First-principles data

| formula | symmetry | system | expt. | method | result |
|---|---|---|---|---|---|
| rhombohedral CdZnO₂ | R3m, No. 160 | +3% (101̄0) biaxial strain | - | PET-MAD-S 1.6 (machine-learned potential) | strain energy E_s 10.78 meV atom⁻¹; avg. in-plane stress (+ = tension) 4.234 GPa |
| InGaSe₂ | - | 2D sheet, uniaxially strained by +3.2% along a shortest lattice vector, transverse dimensions unchanged | - | PET-OMAD-S (machine-learned potential) | strain energy E_s 5.504 meV atom⁻¹; uniaxial stress as force per unit width (positive for tension) 1.671 N/m |
| Mn3Fe3Pb2 | P-6m2 | - | - | DFT (PBEsol) | mean density of states in a window of roughly ±0.2 eV centred on E_F 0.765 states/eV per atom; spin polarization around the Fermi energy 26.36 %; largest on-site spin moment 1.960 μ_B |
| tetragonal Rb₃NbS₄ | I4̄2m, No. 121 | - | - | DFT (PBEsol) | E_f -1.18 eV/atom |
| monoclinic AlZrTaC₃ | C2/m, No. 12 | - | - | DFT (PBE) | calculated band-gap energy 0.00 eV |
| CaCuP | P63/mmc | - | - | DFT-LDA | E_f -0.95 eV/atom |
| Ga | Fm-3m | - | Ga (Cmcm): volume = 18.63 Å³/atom (220 K, diffraction) | SevenNet-0 (machine-learned potential) | atomic volume 18.9 Å³ per atom |
| Sb₄S₃Se₃ | - | 2D sheet, strained -1% along both in-plane axes | - | DFT (PBEsol) | strain energy E_s 1.145 meV atom⁻¹; average in-plane stress (tensile positive) -0.501 N/m |
| rhombohedral CdInAlO₄ | R3m, No. 160 | -0.75% (0001) biaxial strain | - | LAK | electron effective mass 0.27 m₀ |
| trigonal Ti₂YScO₆ | P3m1, No. 156 | at 6 GPa | - | DFT (PBE) | magnetization M 0.20 μB/atom |
| K2Te | Fm-3m | -1% biaxial strain in the (110) plane | unstrained K2Te (Fm-3m): volume = 45.15 Å³/atom (diffraction) | DFT-LDA | atomic volume 40.9 Å³ per atom |
| Tl3AsSe3 | R3m | +2% biaxial strain in the (10-10) plane | unstrained Tl3AsSe3 (R3m): a = 9.87, c = 7.094 Å (single crystal, single-crystal X-ray diffraction), density = 7.83 g/cm³ | DFT (PBE) | lattice constant c 7.421 Å; density 6.875 g/cm^3; average nearest-neighbour interatomic distance 2.738 Å; smallest first-neighbour distance of selenium 2.427 Å; longest center-to-vertex distance in the Se coordination polyhedron 2.433 Å; lattice strain Δd/d_0 of the (101̄0) planes -2.472 % |
| rhombohedral Li₂CdZnP₂ | R3m, No. 160 | -4.5% strain along the [11̄00] axis, no transverse cell relaxation | - | PBE+D3 | m_h* (harmonic average over directions) 0.239 m₀ |
| trigonal Hf₂Zr₂S₃Se₅ | P3m1, No. 156 | (0001) in-plane biaxial strain of +3%, no out-of-plane cell relaxation | - | PW91 | calculated smallest direct gap 1.014 eV |
| hexagonal AlCu | P6̄m2, No. 187 | [11̄00] axis strained uniaxially by +2% | unstrained AlCu (C2/m): volume = 14.03 Å³/atom (diffraction) | DFT (PBE) | atomic volume 13.8 Å³ per atom |
| rhombohedral SnC₃Si | R3m, No. 160 | - | - | PET-MAD-S 1.6 (machine-learned potential) | C44 97.87 GPa |